[r2SCAN] Mn3Si in Fm-3m: cell volume per atom = 11 Å³ per atom [expt.: volume = 11.71 Å³/atom (diffraction)]
[r2SCAN] Ni2Au in P-3: density = 13.25 g/cc, energy above the convex hull of competing phases = 89 meV/atom, cohesive energy per atom = 4.15 eV atom⁻¹, density of states at the Fermi level = 0.68 per eV per atom
[r²SCAN+rVV10] Ta2S5 in C2/m: cell volume per atom = 22 Å³ per atom
[r²SCAN+U] LiFeP2O7 (lithium iron(III) pyrophosphate) in P2_1: density = 3.04 g/cc, energy above the convex hull of competing phases = -26 meV/atom
[r²SCAN+U] CuNbO3 in R3c: ΔHf = -2.2 eV atom⁻¹
[r²SCAN+rVV10] IrO(OH) in Pmn2_1: magnetic moment = 0.0 μ_B/atom
[r2SCAN] K2TaNb3O11 in P1: density = 5.53 g/cc, energy above the convex hull of competing phases = 29 meV/atom, cohesive energy per atom = 6.39 eV atom⁻¹
[r2SCAN] Sr3YMoO6 in R-3c: cell volume per atom = 15 Å³ per atom
[r2SCAN] GdLuY2RuBr5 in P1 (remark: the magnetic order is undecided): magnetic moment = 0.0 μ_B/atom
[r2SCAN] Cm6NiSb2 in Immm: computed band gap Eg = 0.0 eV
[r²SCAN+rVV10] Cr2CuAs2 in Cmcm: cell volume per atom = 15 Å³ per atom
[r2SCAN] Zr5GaBi in P6_3/mmc: cell volume per atom = 22 Å³ per atom
[r2SCAN] NiBTe3 in P-1: magnetic moment = 0.0 μ_B/atom
[r2SCAN] NaRuO3 in R-3: ΔHf = -1.4 eV atom⁻¹
[r2SCAN] cubic nickel oxide: bulk modulus B0 = 218 GPa [expt.: bulk modulus = 199 GPa (bunsenite, isothermal, XRD compression)]
[r²SCAN+U] iron orthosilicate spinel: density = 4.81 g/cc, energy above the convex hull of competing phases = 17 meV/atom [expt.: density = 4.848 g/cm³ (spinel, from X-ray cell)]
[r²SCAN+rVV10] Mg3SbP in P63cm: magnetic moment = 0.0 μ_B/atom
[HSE06] Mn2Si in F-43m: computed band gap Eg = 0.0 eV
[r²SCAN+rVV10] Bi3GaTe6 in P-3m1: ΔHf = -0.2 eV atom⁻¹
[r2SCAN] Al2As3F15 in P31m: bulk modulus B0 = 29 GPa
[r²SCAN+U] BaSrTiF6 in Pbcn: density = 4.31 g/cc, energy above the convex hull of competing phases = 70 meV/atom
[r2SCAN] SrCrN2 in I-42d: ΔHf = -0.9 eV atom⁻¹
[r²SCAN+rVV10] FeTiAsSe2 in P2/m: magnetic moment = 0.2 μ_B/atom
[r²SCANh] Ga2Te3 (gallium(III) telluride) in Cc: computed band gap Eg = 1.4 eV [expt.: Ga2Te3 (sphalerite type, F-43m): band gap = 1.1 eV]